Calculated properties

formula & symmetry & system & measured & theory & theoretical largest gap near E$_{F}$ [eV] & theoretical HOMO-LUMO gap [eV] \\
\hline
Zr2S2SeTe & - & neutral S vacancy (site 2 of 2) in a sheet, 36-atom cell & - & BLYP & 0.253 & 0.000 \\
RbBe$_{2}$BO$_{3}$F$_{2}$ & R32 & - & optical gap = 7.75 eV (UV absorption edge) & PBE0@PBE & 8.423 & 8.423 \\
ordered Ge$_{0.5}$Si$_{2.5}$N$_{4}$ & I$\bar{4}$ & - & - & HSE06@PBE & 5.158 & 5.158 \\
K$_{3}$ClI$_{2}$ & P$\bar{3}$m1 & S substitutional on I (S$_\text{I}$), site fraction 1/8 & - & r2SCAN+D3(BJ) & 3.908 & 0.000 \\